formula  space group  case  observed  method  remark  calculated energy gap [eV]
CdInScSe₃  Cmcm  at the lattice parameters of ScInZnSe₃  -  DFT-PBEsol  -  0.79
Bi₃SbS₃Te₃  Pm  -  -  ωB97X  -  4.73
AlGa3Se8  P1  -  -  r2SCAN+D4  -  0.87
CdMgTeS  Pm  [001]–[010] shear strain: +5.4%  -  GW (G₀W₀@r2SCAN)  -  2.20
SnZn₂Te₂Se₂  P2  under 6 GPa  -  B1WC  -  0.25
MgGeP₂O₈  C2/m  -  -  DFT-HSE06  -  5.52
Mo₄CaBaO₈  Amm2  +2.4% [001] uniaxial strain  -  PBEsol+DMFT  -  0.00
Ag₅Ca  P6/mmm  -  -  DFT-HSE06  -  0.00
ScCaGe₂  Amm2  -  -  DFT-HSE06  -  0.00
Ge₄S₆SeTe  R3m  -  -  TM  -  0.00
SnMgSe2  P63mc  +1.6% uniaxial strain along [1-100]  -  DD-PBE0  -  1.58
Cu₂IrMg₆  P3̄m1  -  -  LAK  -  0.00
AlFeMnW  F4̄3m  +2% (001) biaxial strain  -  DFT-HSE06  doubtful  0.24
SnZr₃O  Pm3̄m  -  -  HISS  -  0.00
Ti2PdTe3Se3  R3  -  -  r2SCAN+rVV10  doubtful: the gap is so narrow that the bands may be crossed or inverted  0.13
AlRbCs₂F₆  Fm3̄m  -  -  DFT-r2SCAN  -  7.67
MgTiCu2  P4/mmm  -  -  SCAN  -  0.00
ZnSiO₃ ilmenite  -  -  -  DFT (LDA)  -  3.93
In₂ZnCu  P6₃/mmc  -  -  r2SCAN+SOC  -  0.00
ordered SnS₁.₇₅Te₀.₂₅  R3m  -  -  vdW-DF3-opt1  -  0.15
WNbO₄  Cmmm  -  -  OFR2  -  0.00
CaSn3Se4  Pm-3m  -  -  HISS  -  0.00
Rh2AuAl  P4/mmm  -  -  WC  -  0.00
MgO2  Pa-3  -2% biaxial strain in the (001) plane  MgO2 (Pa-3): optical gap = 4.41 eV (nanostructure, UV-Vis absorption)  evGW0@PBEsol  -  8.01
Ca₄Mg₂SbAsBi₂  Cm  -  -  GW (G₀W₀@r2SCAN)  -  1.33
InLuYF₇  Amm2  -  -  optB88-vdW  -  4.22
Zn₄CsP₃  P4/mmm  +2.4% [001] uniaxial strain  -  DFT-PBEsol  doubtful: the gap is so narrow that the bands may be crossed or inverted  0.13
Mg₂CaNAs  P4/mmm  -  -  DFT-HSE06  -  0.62
TiPbO₃  Imma  -  -  GW (G₀W₀@r2SCAN)  -  2.17
InZnMoF₆  P312  -  -  HISS  -  4.47
Sn₂HfS₅Se  Cm  ε = -4.5% along [001], all other strain components zero  -  r2SCAN+D3(BJ)  -  0.97
ordered PbS₀.₈Te₀.₂  I4̄m2  -  -  DFT-PBEsol  -  0.38